Q: What does PET-OMat-S (machine-learned potential) give for Mg5S4Se [Cm, No. 8]?
A: The E_f is -1.38 eV atom⁻¹.

Task: estimate the rev-vdW-DF2 result for W2SSe3 [Pmn21, No. 31] (+5.4% shear strain between [100] and [010]).
Answer: strain-induced change in total energy 2.811 meV/atom and shear stress τ 0.755 GPa

Task: estimate the r²SCAN result for AgCu2In intermetallic [Pm, No. 6].
Answer: calculated density 9.382 g/cm^3, ⟨dNN⟩ 2.643 Å, lattice parameter a 4.881 Å, unit cell dimension b 4.441 Å, c-axis length 5.717 Å and cell angle beta (conventional cell) 92.40 degrees

Q: What does r²SCAN0 give for BiSbSeTe2 [Cm] (-1% biaxial strain in the (001) plane)?
A: The calculated VBM–CBM gap is 1.11 eV.

Task: estimate the GGA-PBE result for Si2CGe [Pmn21] (-0.75% biaxial strain in the (001) plane).
Answer: lattice parameter a 3.411 Å, unit cell dimension b 7.114 Å, c-axis length 4.933 Å, calculated density 3.907 g/cm^3, ⟨dNN⟩ 2.022 Å and smallest first-neighbour distance of carbon 1.913 Å

Task: estimate the r²SCAN result for cubic TlI (remark: doubtful: it includes the strain energy of another functional's geometry).
Answer: E_f -0.85 eV atom⁻¹
Measurements on TlI (Cmcm) find a formation enthalpy of -123.8 kJ/mol, or -0.6416 eV/atom (298 K).

Task: estimate the r²SCAN result for Sr3CaMn4O12 [C2].
Answer: calculated k-mesh bandgap (can be wider than the actual bandgap, values under 0.1 eV given as 0) 0.16 eV

Q: What does GGA-PBEsol give for a sheet of In5GaS6 (remark: doubtful)?
A: The electron affinity χ is 4.42 eV.

Task: estimate the GW (G0W0 from PBE) result for Li2AsPS6 [Cm] (+2% biaxial strain in the (100) plane).
Answer: calculated minimum direct band gap 3.281 eV

Q: What does DFT-LDA give for TaTe2 [R3m]?
A: The calculated VBM–CBM gap is 0.00 eV.
In the lab, TaTe2 (C2/m) shows a band gap of 0 eV (metallic, no gap).

Q: What does GGA-PBE give for W2Mo3 intermetallic [R-3m, No. 166] (at 5 GPa)?
A: The DOS within ~0.2 eV of EF is 0.762 states/eV per atom.

Q: What does r²SCAN give for Ag4Cu3Al intermetallic [Pmm2, No. 25] (+1% biaxial strain in the (100) plane)?
A: The longest Ag bond length in the first coordination shell is 2.875 Å and the lattice strain Δd/d0 of the (100) planes is -1.092 %.

Q: What does PET-OMAD-S (machine-learned potential) give for AlB2-type CaSi2?
A: The atomic volume is 19.8 Å^3/atom.
Measurements on CaSi2 (P-3m1) find a volume of 22.25 Å³/atom (diffraction).

Task: estimate the PET-OMat-S (machine-learned potential) result for sodium barium nitride (NaBa3N) [P63/mmc, No. 194].
Answer: atomic volume 43.7 Å^3/atom

Q: What does optB88-vdW give for gold indium selenide (AuIn5Se8) [F-43m, No. 216]?
A: The calculated VBM–CBM gap is 0.00 eV.

Q: What does DFT-LDA give for GeSi7 [P-43m, No. 215] (-2.4% biaxial strain in the (001) plane)?
A: The atomic volume is 19.5 Å^3/atom.

Task: estimate the rVV10 result for 1T-PdSe2 (remark: doubtful).
Answer: avg. Fermi velocity vF 4.951 10⁵ m/s

Q: What does PBE+U give for MnWO4 [P2/c]?
A: The E_f is -2.23 eV atom⁻¹.
Experimentally, MnWO4 (P2/c) has a formation enthalpy of -1306 kJ/mol (298 K).

Q: What does optB88-vdW give for sodium lithium chromium oxide (NaLiCrO4) [Cmcm, No. 63]?
A: The directional harmonic mean hole mass ⟨1/mh*⟩⁻¹ is 2.941 m_0.

Task: estimate the GGA-PBE result for FeCoPtNi intermetallic [Pmmm, No. 47] (+2% biaxial strain in the (001) plane).
Answer: DOS within ~0.2 eV of EF 0.763 states/eV per atom, avg. Fermi velocity vF 3.513 10⁵ m/s, spin polarization near the Fermi level -55.50 %, highest spin magnetic moment among all atomic sites 2.929 μ_B, strain-induced change in total energy 8.931 meV/atom and half-trace of the in-plane stress tensor (compression negative) 5.627 GPa

Q: What does r²SCAN give for lithium iron niobium oxide (LiFeNb2O6) [Pmm2, No. 25] (at 8 GPa)?
A: The atomic volume is 10.9 Å^3/atom.

Q: What does PET-OMat-S+D3(BJ) (machine-learned potential) give for PbZnI4 [P3m1]?
A: The atomic volume is 35.8 Å^3/atom.

Q: What does SCAN give for Si5C3Ge2 [P3m1]?
A: The E_f is 0.15 eV atom⁻¹.

Q: What does GGA-PBEsol give for cadmium mercury sulfide (CdHg4S5) [R3m, No. 160] (-1.6% biaxial strain in the (0001) plane)?
A: The lattice parameter a is 4.083 Å, the c-axis length is 51.52 Å, the calculated density is 7.199 g/cm^3, the ⟨dNN⟩ is 2.520 Å, the smallest first-neighbour distance of sulfur is 2.513 Å and the longest S bond length in the first coordination shell is 2.533 Å.